{"compound": "NaTl2CrCl6", "space_group": "P-3m1", "system": "(10-10) surface, 6.0 Å film", "method": "HSE12s", "ionization energy [eV]": 7.55}
{"compound": "Y3Cu4Si4", "space_group": "C2/m", "system": "Zn substituting for Cu, 1 in 12", "method": "HSE06", "substitution energy [eV]": 0.04}
{"compound": "LuScMnFe3C4", "space_group": "C2", "method": "r²SCAN", "volume [Å³/atom]": 10.6}
{"compound": "Ta8Mo", "space_group": "I4/mmm", "method": "EAM (force field)", "lowest optical phonon at the zone centre (negative if imaginary) [cm⁻¹]": 66.69}
{"compound": "rhombohedral CaIn2TiO6", "space_group": "R3", "system": "point defect Hg_In (site 2 of 2), 1 in 14", "method": "GGA-PBEsol", "net spin moment of the cell [μB]": 1, "largest spin moment on one atom [μB]": 0.145}
{"compound": "trigonal Sc3Zr3MnAs2", "space_group": "P31m", "system": "point defect Zr_i (q = 0), 27-atom cell", "method": "PBEsol+DMFT", "largest lasting moment of a d shell in the paramagnet [μB]": 0.434, "largest instantaneous moment of a d shell [μB]": 2.056}
{"compound": "rhombohedral ordered Rb2S0.5Se0.5", "space_group": "R-3m", "system": "point defect Ba_Rb (10-fold site), 1 in 16", "method": "B3PW91", "remark": "doubtful: the k-mesh, or the interpolation on it, may be too coarse", "calculated widest gap near the Fermi level [eV]": 2.090}
{"compound": "tetragonal ordered CoGe0.2Si0.8(1 1 0) surface", "space_group": "P4/m", "system": "13.6 Å film", "method": "HSE06", "work function [eV]": 4.65}
{"compound": "orthorhombic Ca2Pt2Sn(1 0 0) surface", "space_group": "Immm", "system": "8.9 Å film", "method": "GGA-PBEsol", "calculated band gap [eV]": 0.00}
{"compound": "tetragonal CaPdAuAg(1 0 0) surface", "space_group": "I-4m2", "system": "8.3 Å film", "method": "r2SCAN+D3(BJ)+SOC", "density of states within about 0.2 eV of the Fermi level [states/eV per atom]": 0.417}
{"compound": "EuIrSn2", "space_group": "Cmcm", "system": "(010) surface, 11.0 Å film", "method": "r²SCAN", "net moment [μB/atom]": 1.73}
{"compound": "rhombohedral FeNi6(10-11) surface", "space_group": "R-3", "system": "12.3 Å film", "method": "MACE-MPA-0 (machine-learned potential)", "surface energy [J/m2]": 2.68}
{"compound": "cubic Co7Si", "space_group": "Fm-3m", "system": "point defect Al_Si, 1 in 4", "method": "GGA-PBEsol", "density of states within about 0.4 eV of the Fermi level [states/eV per atom]": 1.375, "spin polarisation near the Fermi level [%]": -41.46, "net spin moment of the cell [μB]": 36.75, "largest spin moment on one atom [μB]": 1.504}
{"compound": "cubic Sc6Ga2N(1 1 1) surface", "space_group": "Fm-3m", "system": "10.0 Å film", "method": "r2SCAN+rVV10", "density of states within about 0.2 eV of the Fermi level [states/eV per atom]": 1.066}
{"compound": "orthorhombic Pd14ZnAs", "space_group": "Amm2", "system": "point defect V_Pd (q = 0) (site 6 of 7), 32-atom cell, from the pure elements", "method": "r²SCAN", "defect formation energy [eV]": 0.92}
{"compound": "hexagonal ordered Mg0.5Zn0.5O", "space_group": "P6_3mc", "system": "point defect V_O (q = 0) (next to 3 Mg and 1 Zn), 32-atom cell", "method": "mTASK", "calculated widest gap near the Fermi level [eV]": 2.688, "calculated gap between filled and empty levels [eV]": 2.688, "measured": "Mg0.5Zn0.5O (alloy, P63mc): band gap 4.5 eV (film)"}
{"compound": "tetragonal CaPtAl(1 0 0) surface", "space_group": "P4/nmm", "system": "10.5 Å film", "method": "AM05", "density of states within about 0.2 eV of the Fermi level [states/eV per atom]": 0.574}
{"compound": "trigonal KLiRhF6(11-20) surface", "space_group": "P312", "system": "10.5 Å film", "method": "HISS", "electron affinity [eV]": 6.80}
{"compound": "tetragonal ZrPd4Zn5", "space_group": "P4/mmm", "method": "TM", "density of states within about 0.4 eV of the Fermi level [states/eV per atom]": 0.435}
{"compound": "Li4Ag3", "space_group": "I4/mmm", "method": "AM05", "density of states within about 0.4 eV of the Fermi level [states/eV per atom]": 0.315}
{"compound": "GaAlNSb", "space_group": "Cc", "method": "LDA (VWN)", "mean electron mass [m_e]": 0.08}
{"compound": "β-Nb2C", "space_group": "P-31m", "system": "point defect As_Nb, 1 in 18", "method": "PET-OMat-S (machine-learned potential)", "substitution energy [eV]": 3.10}
{"compound": "tetragonal Hf4PdCu", "space_group": "P4/mmm", "system": "point defect Pd_Cu (q = 0), 54-atom cell, from the pure elements", "method": "r²SCAN", "defect formation energy [eV]": -1.07}
{"compound": "cubic CrIrAl2(1 1 0) surface", "space_group": "Fm-3m", "system": "4.2 Å film", "method": "PBEsol+SOC", "work function [eV]": 4.70}